Computed values

- monoclinic As1 K3 Nb2 Se11 [No. 9]: PBE0 volume 29.5 Å³/atom [measured: volume = 27.76 Å³/atom (diffraction)]
- Pb2Nb2O3(SeO3)4 [C2/c]: HSE06 volume 16.0 Å³/atom [measured: volume = 15.45 Å³/atom (293 K, diffraction)]
- rock-salt BaO [Fm-3m]: r2SCAN TO phonon at Γ 103 cm⁻¹ [measured: zone-centre TO phonon = 146 cm⁻¹]
- rock-salt BaS [Fm-3m]: r2SCAN+D3 formation energy -2.46 eV/atom [measured: formation enthalpy = -460 kJ/mol (298 K)]